At the PW91 level, MnBi<sub>2</sub>Se<sub>2</sub>Te<sub>2</sub> [R-3m] shows a magnetic moment per atom of 0.71 μB/atom.
At the WC level, the (111) surface of fcc cobalt (film thickness 18.0 Å) shows a magnetic moment per atom of 1.64 μB/atom.
In the lab, FePt (P4/mmm) shows a net moment of 1.7 μB/atom. At the PBE level, L10 iron platinum [P4/mmm] shows a magnetic moment per atom of 1.64 μB/atom.
At the PBE level, a (010) film of NiGe (about 10 Å thick, with Co for the outermost Ni) shows a magnetic moment per atom of 0.11 μB/atom.
According to PBEsol, the (100) surface of MnVO<sub>4</sub> [Cmmm] (film thickness 6.3 Å) has a magnetic moment per atom of 0.58 μB/atom.
At the r²SCAN level, the (110) surface of Fe<sub>2</sub>CoMn [P4/mmm] (film thickness 3.9 Å) shows a magnetic moment per atom of 2.85 μB/atom.
According to PBE, a two-dimensional crystal of Fe<sub>2</sub>AsPTe<sub>6</sub> has a magnetic moment per atom of 0.01 μB/atom.
According to PBE, MnFePt<sub>6</sub> [P4/mmm] has a magnetic moment per atom of 1.10 μB/atom.
At the revPBE level, a two-dimensional crystal of VSnS<sub>3</sub>Se [P2<sub>1</sub>/m] (thickness 1 layer) shows a magnetic moment per atom of 0.15 μB/atom.
According to LDA, the (001) surface of PdNi<sub>4</sub> [C2/m] (film thickness 10.6 Å) has a magnetic moment per atom of 0.61 μB/atom.
According to PBEsol, the (11-20) surface of PdNi [R-3m] (film thickness 9.3 Å) has a magnetic moment per atom of 0.52 μB/atom.
At the PBE level, Co<sub>3</sub>Ru [P6<sub>3</sub>/mmc] shows a magnetic moment per atom of 0.79 μB/atom.
At the PBEsol level, Fe<sub>6</sub>SnGe<sub>2</sub>Si<sub>3</sub> [P3m1] shows a magnetic moment per atom of 0.52 μB/atom.
According to PBE, a (001) film of AuCuFe2Bi2 (about 8 Å thick, with P for the outermost Bi) has a magnetic moment per atom of 1.13 μB/atom.
According to PBE, a (010) film of CoFe (about 12 Å thick ({110} on the underlying cubic axes), with W for the outermost Fe) has a magnetic moment per atom of 1.42 μB/atom.
At the r²SCAN level, Fe2CoNiB2 [Fmm2] shows a magnetic moment per atom of 1.02 μB/atom.
Experimentally, FePt3 (disordered, Fm-3m) has a saturation moment per atom of 1 μB (disordered by plastic deformation, 24.9 at.% Fe). At the PBEsol level, L12 FePt<sub>3</sub> [Pm-3m] shows a magnetic moment per atom of 1.08 μB/atom.
At the PBE level, the (11-20) surface of Mn<sub>2</sub>NiAuSb<sub>2</sub> [R3m] (film thickness 8.6 Å) shows a magnetic moment per atom of 1.48 μB/atom.
According to PBEsol, the (100) surface of CoPd [Pmmn] (film thickness 6.6 Å) has a magnetic moment per atom of 1.14 μB/atom.
When MnCo2Si (Fm-3m) is measured, the saturation moment per atom is 1.27 μB (full-Heusler, bulk). At the PW91 level, L21 MnCo<sub>2</sub>Si shows a magnetic moment per atom of 1.25 μB/atom.
According to AM05, the (11-20) surface of RhCo [R-3m] (film thickness 5.3 Å) has a magnetic moment per atom of 1.43 μB/atom.
At the r²SCAN level, the (100) surface of TiVO<sub>4</sub> [P-42<sub>1</sub>m] (film thickness 9.1 Å) shows a magnetic moment per atom of 0.17 μB/atom.
According to r²SCAN, a sheet of PbMnCl2I2 [P2/m] (2 layers) has a magnetic moment per atom of 0.83 μB/atom.
According to r2SCAN+rVV10, Ni4TiSiO8 [F-43m] has a magnetic moment per atom of 0.57 μB/atom.